DFT results

CuAgCl₂ (No. 115) by SevenNet-0+D3(BJ) (machine-learned potential) → atomic volume 22.1 Å³/atom
IrCu (Pm-3m) by PET-OMat-S (machine-learned potential) → atomic volume 13.2 Å³/atom
tetragonal potassium hexabromostannate by DFT-PBE → atomic volume 35.5 Å³/atom
Ta₅MoN₆ (No. 25) by PET-OMAD-S (machine-learned potential) → atomic volume 10.5 Å³/atom
CsBaI3 (Pm-3m) by PBE+D3 → atomic volume 59.1 Å³/atom
MgZn4S3Se2 (R3m), +1.2% uniaxial strain along [1-100] by AM05 → atomic volume 22.0 Å³/atom
PdAu (No. 166) by DFT-PBE → atomic volume 16.7 Å³/atom
Sn₃S₂Se₄ (No. 164), P-3m1 order with 33% unlike pairs by r2SCAN+D3(BJ) → atomic volume 25.2 Å³/atom
Ag₅CuSn₂ (No. 25), +1% uniaxial strain along [010] by DFT-PBE → atomic volume 18.7 Å³/atom
wurtzite gallium nitride, +1.5% biaxial strain in the (0001) plane by DFT-PBE → atomic volume 12.0 Å³/atom [experiment: unstrained GaN (P63mc): volume 11.52 Å³/atom (diffraction)]
CdSnS2 (P4mm), at 2 GPa by DFT (LDA) → atomic volume 20.7 Å³/atom
10H-zinc sulphide (No. 186) by Stillinger-Weber (force field) → atomic volume 19.7 Å³/atom [experiment: volume 19.76 Å³/atom (10-layer polytype, diffraction)]